Computed values

Formula  Space group  System  measured  Functional  Result
triclinic Hg$_5$Ga$_2$Si$_2$Te$_{11}$  P1  -  -  DFT-r2SCAN  total magnetic moment per atom 0.00 μB per atom
IrTe6Br3  R-3c  -  -  r²SCAN+D4  ρ 6.34 g/cm³; signed distance to the hull of all other phases (positive above) -37 meV/atom
hexagonal Lu$_2$NiAs$_2$  P6$_3$/mmc  -  -  DFT-HSE06  theoretical energy gap 0.00 eV
tetragonal Sr$_3$(OH)$_2$F$_4$  I4/mmm  -  -  r²SCAN+rVV10  cell volume per atom 12.8 A^3/atom
orthorhombic Tl$_2$HfO$_3$  Cmcm  -  -  DFT-HSE06  theoretical energy gap 2.86 eV
tetragonal CsOs$_2$P$_2$  I4/mmm  no spin  -  DFT-r2SCAN  K$_0$ 57 GPa
orthorhombic Cs$_2$CdSn  Cmcm  -  -  DFT-HSE06  theoretical energy gap 0.63 eV
tetragonal BeAs$_2$  I4$_1$/amd  -  -  DFT-r2SCAN  cell volume per atom 18.8 A^3/atom
tetragonal Sc$_2$MnRh$_5$B$_2$  P4/mbm  -  -  DFT-r2SCAN  ρ 8.53 g/cm³; signed distance to the hull of all other phases (positive above) -64 meV/atom; cohesive energy (E$_{coh}$) 5.94 eV per atom; D(E$_F$) 0.36 per eV per atom
trigonal NaAgI$_2$  P3m1  -  -  r²SCAN+rVV10  formation energy from the elements -0.78 eV per atom
rhombohedral Cs$_2$IBr  R$\bar{3}$m  -  -  DFT-HSE06  theoretical energy gap 4.86 eV
RbAlCl4  Pnma  -  -  DD-r²SCANH with spin-orbit coupling  DD-r²SCANH E$_g$(min. direct) − E$_g$(fundamental) 0.00 eV
tetragonal V$_2$FeB$_2$H  P4/mbm  -  -  DFT-r2SCAN  largest local moment 1.50 μB; magnetization 0.00 T; absolute spin polarisation at the Fermi level 0.0 %; energy by which FM order is favored over the best competing order -1.7 meV per magnetic atom
AgCu2NiS4  I-42m  -  -  DFT-r2SCAN  formation energy from the elements -0.24 eV per atom
cubic LaOF  F$\bar{4}$3m  -  LaOF (R-3m): formation enthalpy = -1211 kJ/mol (powder, 298 K, oxide melt drop solution calorimetry)  DFT-r2SCAN  formation energy from the elements -3.57 eV per atom
trigonal Sr$_3$Cu$_2$Zn$_2$P$_4$  P$\bar{3}$m1  -  -  r²SCAN+rVV10  formation energy from the elements -0.91 eV per atom